First-principles data

Calculations on RaCoO6At (space group P312) with DFT (PBEsol) yield a directionally averaged hole effective mass (harmonic mean) of 2.913 m₀, a modulus of rigidity (Hill average) of 38.05 GPa, a Hill Young's modulus EH of 100.5 GPa, a second-order elastic constant C11 of 177.7 GPa and a second-order elastic constant C12 of 87.02 GPa.
With rigid-ion Morse (force field), we obtain for Ca2ZrO4(100) (space group Pbam) (film thickness 5.7 Å) a surface energy of 1.66 J m-2.
With hybrid DFT (HSE06), we obtain for a Cr_Zn center (4-fold site) in Zn2Mo3O8 (space group P63mc) (1 out of 4) (remark: doubtful: this method may have relaxed the cell to another structure than the given one) a theoretical max. energy gap near EF of 0.320 eV, a theoretical HOMO-LUMO gap of 0.108 eV, a net μ_spin per cell of 4 μ_B and a maximum local spin moment of 2.785 μ_B. As measured, undoped Zn2Mo3O8 (P63mc) has a band gap of 1.9 eV.
With vdW-DF-C09, we obtain for a neutral Nb_Ru center in RuNbO4 (space group R-3m) (24 atoms per supercell) an average DOS within approximately ±0.4 eV of the Fermi level of 0.710 states/eV per atom.
With DFT (PBEsol), we obtain for a neutral V interstitial in CsInVCl6 (space group P312) (27-atom cell) (remark: not the ground state) a net μ_spin per cell of 8 μ_B and a maximum local spin moment of 2.007 μ_B.
Calculations on the (100) surface of Au8In (space group C2/m) (4.3 Å film) with DFT (r2SCAN) (remark: doubtful) yield an average DOS within approximately ±0.2 eV of the Fermi level of 0.278 states/eV per atom.
With r2SCAN+D3(BJ), we obtain for a Zr_Ti center (14-fold site) in omega-phase titanium (1 out of 36) an average DOS within approximately ±0.4 eV of the Fermi level of 1.013 states/eV per atom.
With DFT (r2SCAN), we obtain for a neutral Rb vacancy in CsRbTe (space group P4/nmm) (24-atom cell) an average outward relaxation of the first-neighbor shell around the defect of 0.138 Å and a maximum host-atom displacement of 0.232 Å.
With DFT (PBEsol), we obtain for Ta5Mo(010) (space group Cmmm) (film thickness 13.8 Å) a theoretical bandgap of 0.00 eV.
Calculations on a neutral v_Sr center in SrMg2Sn4 (space group P-1) (28 atoms per supercell) with DFT (r2SCAN) yield an average DOS within approximately ±0.4 eV of the Fermi level of 0.336 states/eV per atom.
With DFT (r2SCAN), we obtain for Nb6Mo5Cu (space group Immm) an average DOS within approximately ±0.4 eV of the Fermi level of 0.693 states/eV per atom.
Calculations on M-yttrium tantalate (space group C2/c) with vdW-DF-cx yield a ΔHf of -3.53 eV per atom. As measured, YTaO4 (C2/c) has a formation enthalpy of -2067 kJ/mol (powder, 298 K, oxide melt solution calorimetry).
With r2SCAN+D3(BJ), we obtain for YCuBi2 (space group P4/nmm) a V/N of 24.1 Å³ per atom.
Calculations on a neutral v_In center (next to 4 P) in ordered In0.25Al0.75P0.625As0.375 (space group P3m1) (64 atoms per supercell) with DFT (PBEsol) (remark: doubtful: the moment doesn't fit the electron count, so bands are partly filled on this k-mesh) yield a theoretical max. energy gap near EF of 0.824 eV and a theoretical HOMO-LUMO gap of 0.000 eV.
With MACE-MPA-0 (machine-learned potential), we obtain for ScAlTa2O8 (space group Cmmm) a lowest zone-centre optic mode frequency (negative when imaginary) of 37.46 cm⁻¹.
With PET-OMat-S (machine-learned potential), we obtain for a Zn_Cd center in potassium hexachlorocadmate (space group R-3c) (1 out of 4) an energy of substitution of 0.12 eV.
Calculations on InAlNSb(11-20) (space group P3m1) (film thickness 7.8 Å) with DFT (r2SCAN) yield a surface energy of 0.18 J m-2.
Calculations on a neutral Pd vacancy (next to 2 Nb, 8 Pd and 2 Sn) in NbPd6Sn (space group P4/mmm) (32-atom cell, from the pure elements) with PET-OMAD-S (machine-learned potential) yield an E_form of 1.86 eV.
Calculations on a W_Mo center in TaMoFe4 (space group F-43m) (1 out of 4) with PBEsol+DMFT yield a largest long-lived d-shell local moment in the paramagnetic state of 0.898 μ_B and a max. instantaneous d moment of 2.023 μ_B.
With DFT (PBEsol), we obtain for FeCo3Ni2(100) (space group C2/m) (film thickness 10.4 Å) a surface energy of 2.77 J m-2.
With MACE-MPA-0 (machine-learned potential), we obtain for La4Sn2O (space group I4/mmm) a modulus of rigidity (Hill average) of 26.31 GPa, a Hill Young's modulus EH of 67.53 GPa, a second-order elastic constant C11 of 96.41 GPa, a second-order elastic constant C12 of 36.78 GPa, a second-order elastic constant C13 of 30.31 GPa and a second-order elastic constant C33 of 82.15 GPa.
Calculations on a neutral v_C center (site 4 of 4) in ordered Ta0.625Nb0.375C (space group P4/mmm) (32 atoms per supercell) with DFT (r2SCAN) yield an average outward relaxation of the first-neighbor shell around the defect of 0.071 Å and a maximum host-atom displacement of 0.072 Å.
With DFT (r2SCAN), we obtain for a Cd_Al center (12-fold site) in G-phase Ti6Ni7Al16 (1 out of 16) an energy of substitution of 1.84 eV.
Calculations on CsO4Br (space group I41/amd) with hybrid DFT (HSE06) yield a theoretical max. energy gap near EF of 5.835 eV and a theoretical HOMO-LUMO gap of 5.835 eV.
With DFT (LDA), we obtain for a neutral Y_i center in YScN2 (space group C2/m) (32-atom supercell, referenced to the pure elements) (remark: doubtful: it includes the strain energy of another functional's geometry) an E_form of 5.74 eV.
With DFT (PBEsol), we obtain for a substitutional vanadium atom in germanium (space group P-3m1) (1 out of 36) (remark: doubtful: the moment doesn't fit the electron count, so bands are partly filled on this k-mesh) a net μ_spin per cell of 1.5 μ_B and a maximum local spin moment of 1.477 μ_B.
With DFT (LDA), we obtain for a Fe_Pd center in PdSiS3 (space group C2/m) (1 out of 6) a net μ_spin per cell of 3.981 μ_B and a maximum local spin moment of 3.132 μ_B.
Calculations on a Tl_In center (next to 12 In) in ordered In0.875Al0.125 (space group Fm-3m) (1 out of 28) with OFR2 (remark: doubtful) yield an average DOS within approximately ±0.4 eV of the Fermi level of 0.579 states/eV per atom.
With r2SCAN+D3(BJ)-ATM, we obtain for Mg4GaSn5(110) (space group P4/mmm) (film thickness 9.4 Å) an electron work function of 4.00 eV.
Calculations on a C_N center (next to 2 Si and 2 Sn) in ordered Sn1.5Ge0.5SiN4 (space group R3m) (1 out of 16) with DFT (r2SCAN) yield an energy of substitution of 3.09 eV.
Calculations on YAg3Pd8Bi4 (space group I4/mmm) with DFT (PBEsol) yield a ΔHf of -0.29 eV per atom.
With HSEsol, we obtain for Nb2W3Mo4(11-20) (space group P-3m1) (film thickness 6.7 Å) an average DOS within approximately ±0.2 eV of the Fermi level of 0.696 states/eV per atom.